Computed values

formula & space group & system & functional & remark & result & observed \\
\hline
wurtzite zinc telluride & No. 186 & (11-20) in-plane biaxial strain of +3% & PBEsol+D3(BJ) & without LO-TO splitting & highest Γ-point phonon frequency 192 cm-1 & unstrained ZnTe (F-43m): highest zone-centre phonon = 176.8 cm⁻¹ (inelastic neutron scattering at room temperature) \\
cubic PbTaO$_3$ & No. 221 & - & HSE06 & - & lowest zone-center optical phonon frequency (negative if imaginary) 52.30 cm-1 & - \\
orthorhombic CaYbCo$_4$Ge$_4$ & No. 65 & - & r2SCAN & doubtful & heat of formation -0.45 eV/atom & - \\
tetragonal TiSnS$_4$ & No. 82 & - & SOGGA11-X & - & calculated band gap E$_g$ 3.83 eV & - \\
monoclinic Al$_2$InGa$_2$As$_5$ & No. 8 & ε$_{biax}$ = +2.4% in the (010) plane, all other strains zero & PET-OMAD-S+D3(BJ) (machine-learned potential) & without LO-TO splitting & highest Γ-point phonon frequency 341 cm-1 & - \\
Mg2SeTe & P4/mmm & - & HSE06 & - & calculated band gap E$_g$ 1.42 eV & - \\
hexagonal La$_2$InCuSi$_2$ & No. 187 & lattice parameters set to La$_2$AgCuSi$_2$ values & r2SCAN & doubtful: two programs disagree under PBEsol & Drude plasma frequency for light polarized along c 1.950 eV; ρ$_0$ × λ (∥ c) 32.27 10⁻¹⁶ Ω m² & - \\
monoclinic Y$_3$Sc$_2$InN$_6$ & No. 12 & - & HSE06 & - & average volume per atom 13.2 Å3/atom & - \\
tetragonal CaMgAl & No. 129 & 2 GPa & PBEsol & without LO-TO splitting & highest Γ-point phonon frequency 281 cm-1 & - \\
rhombohedral SrMg$_2$TeO$_6$ & No. 148 & 10 GPa & PBEsol & - & calculated band gap E$_g$ 3.52 eV & - \\
orthorhombic GaAl$_2$As$_3$ & No. 44 & 4 GPa & PET-OMat-S (machine-learned potential) & - & Tr(κ$_L$)/3 at room temperature 42.59 W/m·K; mean κ$_{lat}$ of the monoisotopic crystal at room temperature 43.03 W/m·K & - \\
ordered Ba₀.₅Sr₀.₅SeO₃ & R-3 & - & HSE06 & - & single-crystal elastic constant C13 37.26 GPa; single-crystal elastic constant C33 40.80 GPa; single-crystal elastic constant C44 19.79 GPa; Poisson's ratio from the Hill-averaged bulk and shear moduli 0.318; isotropic aggregate V$_P$ 4.044 km s⁻¹; S-wave velocity of the polycrystalline material 2.091 km s⁻¹ & - \\
tetragonal NbPtSi$_2$ & No. 129 & - & HSE06 & - & heat of formation -0.61 eV/atom & - \\
rhombohedral La$_2$PbSnO$_6$ & No. 148 & - & r2SCAN & - & average volume per atom 16.0 Å3/atom & - \\
ω-niobium & No. 191 & - & HSE06 & - & average volume per atom 18.2 Å3/atom & Nb (Im-3m): volume = 18.56 Å³/atom (diffraction) \\
L12 zirconium trialuminide & - & 12 GPa & HSE06 & without LO-TO splitting & highest Γ-point phonon frequency 383 cm-1 & - \\